Calculated properties

According to r2SCAN+rVV10, trigonal ordered GeS1.5Te0.5 in P3m1 has an average volume per atom of 21.7 Å3/atom.
According to r2SCAN, orthorhombic chromium iron cobalt boride Cr6FeCoB4 in Amm2 (-1.6% (001) biaxial strain) has an average volume per atom of 8.8 Å3/atom.
At the OFR2 level, trigonal chromium palladium telluride Cr2PdTe6 in P-31m (external pressure of 2 GPa) shows an average volume per atom of 24.0 Å3/atom.
According to MEAM (force field), monoclinic Ni-Cu compound NiCu6 in C2/m (uniaxial strain ε = -0.75% along [010]) has an average volume per atom of 11.6 Å3/atom.
At the r2SCAN+D3(BJ) level, SO2Cl2 in Fdd2 (at 2 GPa) (remark: doubtful: it relaxed to a cell whose proportions differ from the given one's by over 8%) shows an average volume per atom of 18.3 Å3/atom.
At the r2SCAN+rVV10 level, monoclinic ordered Sn0.5Ge0.5P2Te4 in C2/m shows an average volume per atom of 26.9 Å3/atom.
At the r2SCAN+rVV10 level, monoclinic iridium(III) iodide in C2/m shows an average volume per atom of 32.8 Å3/atom.
At the PET-MAD-S 1.6 (machine-learned potential) level, trigonal In6P4AsSb in P3m1 (-2% (0001) biaxial strain) shows an average volume per atom of 26.8 Å3/atom.
At the PBEsol level, tetragonal gadolinium copper sulfide Gd2Cu2S5 in P4_2/m shows an average volume per atom of 19.7 Å3/atom.
According to rVV10, tetragonal Cu2MnGeS4 in I-42m (-1% (001) biaxial strain) has an average volume per atom of 19.5 Å3/atom.
According to r2SCAN, hexagonal ordered ZrRhGa0.5Al0.5 in P-6m2 has an average volume per atom of 16.5 Å3/atom.
In experiments on C2H6Cd (P21/c), the volume is 11.16 Å³/atom (150 K, diffraction). At the r2SCAN+D3(BJ)-ATM level, monoclinic C2H6Cd in P2_1/c shows an average volume per atom of 10.1 Å3/atom.